Simulation summary

Formula  Space group  Case  measured  Theory  Remark  Formation enthalpy [eV/atom]
CRe2SiY  Cmcm, no. 63  -  -  optB88-vdW  doubtful: it includes the strain energy of another functional's geometry  -0.48
Cd2Co3Cu3N2  P-4m2, no. 115  -  -  MACE-MPA-0 (machine-learned potential)  -  0.19
4H-I2Pb  P63mc, no. 186  isolated sheet, 1 layer  -  PBE+D3(BJ)  -  -0.87
BiBr2Cl2Li  Cmmm, no. 65  isolated sheet, 1 layer  -  MACE-MPA-0+D3(BJ) (machine-learned potential)  -  -1.29
MgZnSe2  P3m1  -  -  PBEsol  -  -0.92
GaNi2Zn  P4/mmm, no. 123  -  -  PBE  doubtful: it includes the strain energy of another functional's geometry  -0.28
Mo4S6SeTe  -  isolated sheet  -  PBEsol  -  -0.85
AuGaLi2  F-43m, no. 216  -  -  r2SCAN  -  -0.55
BiNa2SbSe4  Imma, no. 74  -  -  PBE+rVV10L  doubtful: it includes the strain energy of another functional's geometry  -0.69
Cd2Ge3O12SnZn2  R3, no. 146  -  -  PBE  -  -1.36
rocksalt AsSn  -  -  -  SevenNet-0 (machine-learned potential)  -  -0.09
GeSi3C3Sn  R3m  -  -  r2SCAN  doubtful: it includes the strain energy of another functional's geometry  0.29
MoN2Ti3  Imm2, no. 44  -  -  PBE  -  -1.08
NbS4Se2Sn2  Cm, no. 8  -  -  PET-MAD-S 1.6 (machine-learned potential)  doubtful: it includes the strain energy of another functional's geometry  -0.64
CdMg4O6Zn  Pm, no. 6  -  -  PBEsol  -  -2.21
Sn4TiW  Fdd2, no. 43  -  -  PBEsol  -  -0.11
HfTiO4  Pmc21  -  HfTiO4 (orthorhombic alpha-PbO2 type, disordered, Pbcn): formation enthalpy = -2034 kJ/mol (powder, 298 K, oxide-melt solution calorimetry with tabulated oxide enthalpies)  PBE  doubtful: it includes the strain energy of another functional's geometry  -3.14
BrFe2P  P4mm, no. 99  -  -  MACE-MPA-0 (machine-learned potential)  doubtful: it includes the strain energy of another functional's geometry  -0.01
Al3Ga2Sb5  Imm2, no. 44  -  -  r2SCAN  -  -0.24
Sn7Ge3Si2  P3m1  -  -  PBE  -  0.10
Lu3Sc5Te  P-62m, no. 189  -  -  r2SCAN  -  -0.33
Co2RuSi3V3  Imm2, no. 44  -  -  MACE-MPA-0 (machine-learned potential)  -  -0.17
O6PbSnSrTi  F-43m, no. 216  -  -  revPBE  -  -2.22
CoNiSi3V  R3m, no. 160  -  -  PW91  doubtful: it includes the strain energy of another functional's geometry  -0.38
monoclinic HfO2  P21/c, no. 14  -  formation enthalpy = -1144.7 kJ/mol (monoclinic, 298 K)  LDA  doubtful: it includes the strain energy of another functional's geometry  -4.01
GeMg2O6Sn  R3, no. 146  -  -  PBE  -  -2.08
Cl8Nb3  P-3m1, no. 164  -  formation enthalpy = -1610 kJ/mol (Cl8Nb3 type)  SevenNet-l3i5 (machine-learned potential)  doubtful: it includes the strain energy of another functional's geometry  -1.29
C4CrTi2W  R-3m, no. 166  -  -  PBE  -  -0.44
spinel GeN4Si2  -  -  -  PBE  doubtful: it includes the strain energy of another functional's geometry  -0.66
AsIn2Sb  Pmn21, no. 31  -  -  rev-vdW-DF2  doubtful: it includes the strain energy of another functional's geometry  -0.11
CrGe2Te6W  -  isolated sheet  -  revPBE  doubtful: it includes the strain energy of another functional's geometry  0.00
O5Ta2  Pmmn, no. 59  -  O5Ta2 (β): formation enthalpy = -489 kcal/mol (powder, 298.15 K, combustion bomb calorimetry)  MACE-MPA-0 (machine-learned potential)  doubtful  -3.04